Formula  Space group  System  Theory  Remark  Volume per atom [Å³/atom]  expt.
rhombohedral MnVN<sub>2</sub>  R-3m  -  MACE-MPA-0 (machine-learned potential)  -  8.4  -
rhombohedral Ge<sub>2</sub>Si<sub>3</sub>  R3m  -  PBEsol  -  21.3  -
LuMn2Fe2Ge2  P21212  -  PBE  -  14.4  -
orthorhombic TiNbRu<sub>4</sub>IrAl<sub>3</sub>  Amm2  (100)-plane biaxial strain: -1.5%  PBEsol  -  13.8  -
LaIn3  Pm-3m  -  PBE  -  27.6  -
rhombohedral Cd<sub>2</sub>SeTe  R-3m  -  vdW-DF  -  28.1  -
orthorhombic RuSbAs  Pmn2<sub>1</sub>  (010)-plane biaxial strain: +1%  PBE  -  19.8  -
monoclinic Ni<sub>2</sub>GeSi  P2<sub>1</sub>  (001)-plane biaxial strain: -2.4%  PBEsol  -  11.8  -
CuPt-ordered Ga2PAs  R3m  -  PBEsol  -  21.3  -
tetragonal Li<sub>2</sub>SrTa<sub>2</sub>Te<sub>7</sub>  I4/mmm  -  PBE  -  29.1  -
trigonal TiVS<sub>4</sub>  P-3m1  -  PBE+D3(BJ)  -  16.9  -
WNbO4  Cmmm  -  PET-MAD-S 1.6 (machine-learned potential)  -  11.4  -
tetragonal BaCaTi<sub>2</sub>O<sub>6</sub>  P4/mmm  -2% uniaxial strain parallel to [001]  PBEsol  -  11.9  -
hexagonal InGa<sub>2</sub>P<sub>3</sub>  P6<sub>3</sub>mc  -  PBEsol  -  22.1  -
trigonal W<sub>2</sub>Mo<sub>2</sub>S<sub>3</sub>Se<sub>5</sub>  P3m1  -  PBE+D3(BJ)  -  18.9  -
L12 ScPt<sub>3</sub>  -  -  PBEsol  -  15.4  volume = 15.50 Å³/atom (diffraction)
trigonal In<sub>2</sub>GaP<sub>2</sub>As  P3m1  -  MACE-MPA-0 (machine-learned potential)  -  25.7  -
Tl2LiFeF6  P-3m1  -  SevenNet-0 (machine-learned potential)  -  16.3  -
K2As2SnS6  P-3  -  SevenNet-0 (machine-learned potential)  doubtful  27.4  volume = 25.59 Å³/atom (293 K, diffraction)
hexagonal Pd<sub>4</sub>GeSi  P-6  (0001)-plane biaxial strain: -1.5%  PET-OMAD-S (machine-learned potential)  -  14.2  -
antifluorite K<sub>2</sub>O  -  -  PBEsol  -  21.3  volume = 22.22 Å³/atom (diffraction)
rhombohedral In<sub>2</sub>PSb  R3m  (0001)-plane biaxial strain: -2%  PET-OMat-S (machine-learned potential)  -  30.5  -
hexagonal SnReS<sub>2</sub>Te<sub>2</sub>  P-6m2  -  PBE+D3(BJ)  -  22.8  -
tetragonal ScNbC<sub>2</sub>  P4/mmm  -  r2SCAN  -  11.7  -